DFT results

rhombohedral K4STe in R-3m, No. 166 / PET-OMat-S (machine-learned potential) / shear modulus (Hill average) 7.55 GPa / Young's modulus (Hill average) 19.43 GPa / elastic constant C11 24.01 GPa / elastic constant C12 10.33 GPa / elastic constant C13 10.72 GPa / elastic constant C33 25.07 GPa
trigonal hafnium vanadium indium nitride HfVInN in P-3m1, No. 164 / MACE-MPA-0 (machine-learned potential) / shear modulus (Hill average) 59.78 GPa / Young's modulus (Hill average) 153.2 GPa / elastic constant C11 196.6 GPa / elastic constant C12 68.49 GPa / elastic constant C13 77.63 GPa / elastic constant C33 214.5 GPa
cubic intermetallic TiAuGa in F-43m, No. 216 / MACE-MPA-0 (machine-learned potential) / shear modulus (Hill average) 15.40 GPa / Young's modulus (Hill average) 44.04 GPa / elastic constant C11 122.3 GPa / elastic constant C12 96.68 GPa / elastic constant C44 17.43 GPa / Poisson's ratio (Hill average) 0.430
YAlO3 in P21/m / PET-OMAD-S (machine-learned potential) / shear modulus (Hill average) 58.87 GPa / Young's modulus (Hill average) 154.7 GPa / Poisson's ratio (Hill average) 0.314 / longitudinal speed of sound in a polycrystal 7.283 km/s / transverse speed of sound in a polycrystal 3.792 km/s / elastic Debye temperature 533.3 K; vs experiment: YAlO3 (Pnma): longitudinal speed of sound 8.13 km/s (at room temperature, from the elastic moduli and density); YAlO3 (perovskite structure, Pnma): transverse speed of sound 4.57 km/s (polycrystal)